Computed values

## NbTaO4 [C2/m, No. 12]
r²SCAN with the gap of HSE06, with independent particles results
largest principal refractive index in the long-wavelength limit: 3.10
oscillator energy in the single-oscillator model of refractive index dispersion: 2.5 eV

## rhombohedral Al4C3
AMSET without the carriers' screening of phonons (r²SCAN's bands fitted to HSE06's, with spin-orbit coupling) results
electron mobility at 300 K (AMSET): 394 cm²/(V s)
AMSET-calculated power factor (PF) at 300 K, maximised over electron concentration: 16.1 μW/(cm K²)
thermoelectric power from AMSET for 10¹⁹ electrons/cm³ at 300 K: -249 uV/K
maximum n-type thermoelectric figure of merit at 300 K for an assumed κL: 0.43
electron mobility μe at 300 K along the second-highest-mobility axis (AMSET): 515 cm²/(V s)
polar optical phonon scattering rate of electrons in the pure crystal at 300 K: 10.7 per ps

## ZnBeGe2N4 [Pc]
DFT (r2SCAN) results
volume per atom: 10.2 Å³ per atom

## MnZrSi [Pnma, No. 62]
DFT (r2SCAN) results
incompressibility: 127 GPa

## Ho2InTe [Fm-3m]
r²SCAN+rVV10 results
mass density: 9.03 g cm⁻³
energy relative to the most stable decomposition products: 392 meV per atom
electronic density of states at the Fermi level N(EF): 0.80 per eV per atom

## MgGeO3 [P21/c, No. 14]
DFT (r2SCAN) results
volume per atom: 11.3 Å³ per atom
experiment: MgGeO3 (C2/c): volume = 10.88 Å³/atom (293 K, diffraction)

## PdNaF3 [P-1, No. 2]
hybrid DFT (HSE06) results
volume per atom: 14.4 Å³ per atom

## VLi2F4 [Imma, No. 74]
Boltzmann equation in r²SCAN results
remark: without scattering by spins
ratio of largest to smallest principal lattice thermal conductivity at 300 K from the phonon Boltzmann equation at the r²SCAN level: 1.53
lowest directional κL at 300 K (r2SCAN, phonon BTE): 4.44 W/(m·K)
avg. lattice thermal conductivity (LTC) at 300 K with the r2SCAN meta-GGA: 5.46 W/(m·K)